First-principles data

Measurements on VS4 (C2/c) find b = 10.42 Å (structure refinement, on the paper's own axes) and a density of 2.81 g/cm³ (patronite). r2SCAN+D3(BJ) gives patronite vanadium tetrasulfide (space group C2/c, #15) a unit cell dimension a of 12.66 Å, a cell length b of 10.39 Å, a c lattice constant of 6.754 Å, a mass density of 2.892 g/cm^3, a mean nearest-neighbor separation of 2.087 Å and a β (conventional cell) of 112.1 °. DFT (PBEsol) gives ordered Ba0.5Ca0.5F2 (space group R-3m, #166) (cell parameters taken from SrCaF4) a lowest zone-centre optic mode frequency (negative when imaginary) of 98.81 cm⁻¹, a ⟨ε∞⟩ of 2.495, a long-wavelength index of refraction (isotropic average) of 1.580 and a birefringence n∥ − n⊥ relative to the optic axis of 0.006. DFT (PBEsol) predicts that ordered CdSe0.5Te0.5 (space group R3m, #160) (-3.6% (0001) biaxial strain) has an average in-plane stress (σxx + σyy)/2 (tensile > 0) of -2.911 GPa. r2SCAN meta-GGA predicts that HfV3Si8 (space group Amm2, #38) has a density of electronic states g(E) within roughly 0.4 eV on either side of the Fermi level of 0.471 states/eV per atom. PBE+D3(BJ) gives InB2Sb3 (space group P-6m2, #187) a density of electronic states g(E) within roughly 0.4 eV on either side of the Fermi level of 0.340 states/eV per atom. DFT (PBE) predicts that CuFeOS (space group P4/nmm, #129) has a density of electronic states g(E) within roughly 0.2 eV on either side of the Fermi level of 1.021 states/eV per atom, a DOS spin polarization near EF of -6.45 % and a maximum spin magnetic moment on a single atom of 3.375 μB. Experimentally, HfN (Fm-3m) has a volume of 11.53 Å³/atom (diffraction). DFT (PBEsol) gives HfN (space group P63mc) a cell volume per atom of 14.5 Å³ per atom. PW91 gives Ti3Co3GeSi2 (space group P-62m, #189) a density of electronic states g(E) within roughly 0.2 eV on either side of the Fermi level of 0.776 states/eV per atom. r2SCAN meta-GGA gives Cr6CoCu (space group P-6m2, #187) (remark: doubtful: it includes the strain energy of another functional's geometry) a formation enthalpy of 0.55 eV/atom. B3LYP predicts that antifluorite Li2Te (space group Fm-3m) (at 1 GPa) has a computed energy gap of 4.33 eV. When unstrained SiC (6H) is measured, the band gap is 3.02 eV (below 5 K). GFN1-xTB (tight binding) gives SiC (space group P3m1) (+3% uniaxial strain along [0001]) a computed energy gap of 2.15 eV. DFT (PBE) predicts that CrGeTe2 (space group Pnnm, #58) has a maximum distance from Ge to its first-shell neighbors of 2.986 Å. DFT (PBE) predicts that ordered Rb1.5K1.5AuO (space group P-4m2, #115) (remark: doubtful: the gap is so narrow that the bands may be inverted) has a harmonic mean of the directional hole effective masses of 1.069 mₑ. r2SCAN meta-GGA predicts that Pb3C2Ge (space group P3m1, #156) has a density of electronic states g(E) within roughly 0.4 eV on either side of the Fermi level of 0.190 states/eV per atom. SevenNet-l3i5 (machine-learned potential) predicts that EuIn2Al2 (space group Imm2, #44) has a cell volume per atom of 24.9 Å³ per atom. DFT (PBE) gives Cu3In (space group Pm-3m, #221) a mass density of 8.778 g/cm^3, a mean nearest-neighbor separation of 2.734 Å, a unit cell dimension a of 3.866 Å and a mean In-site bond distance (CN = 12) of 2.734 Å. DFT (PBEsol) gives ordered SrHf0.5Zr0.5O3 (space group Amm2, #38) a formation enthalpy of -3.42 eV/atom. DFT (PBE) gives ordered Zr0.2Ti0.8N (space group R-3m, #166) (+1.6% (10-10) biaxial strain) a density of electronic states g(E) within roughly 0.2 eV on either side of the Fermi level of 0.439 states/eV per atom, an E_strain of 8.266 meV/atom and an average in-plane stress (σxx + σyy)/2 (tensile > 0) of 8.171 GPa. DFT (PBEsol) predicts that NiPt6Ge (space group P4/mmm, #123) has a formation enthalpy of -0.13 eV/atom. PET-OMat-S (machine-learned potential) gives InGa2P3 (space group I-4m2, #119) (+2.25% (110) biaxial strain) an E_strain of 7.723 meV/atom and an average in-plane stress (σxx + σyy)/2 (tensile > 0) of 2.349 GPa. In the lab, ZnWO4 (P2/c) shows a volume of 11.03 Å³/atom (diffraction). DFT (PBE) predicts that zinc tungstate (space group F-43m, #216) has a cell volume per atom of 26.4 Å³ per atom. DFT (PBE) predicts that yttrium niobate (space group Cmmm, #65) (remark: doubtful: it includes the strain energy of another functional's geometry) has a formation enthalpy of -3.04 eV/atom. DFT (PBE) gives Fe4Au2Ge2Si5 (space group C2/m, #12) a magnetic moment of 0.00 Bohr magnetons per atom. As measured, unstrained CsH2AsO4 (Fdd2) has a volume of 15.72 Å³/atom (diffraction). MACE-MPA-0 (machine-learned potential) predicts that CsH2AsO4 (space group P21/m) (+0.5% uniaxial strain along [100]) has a cell volume per atom of 16.7 Å³ per atom.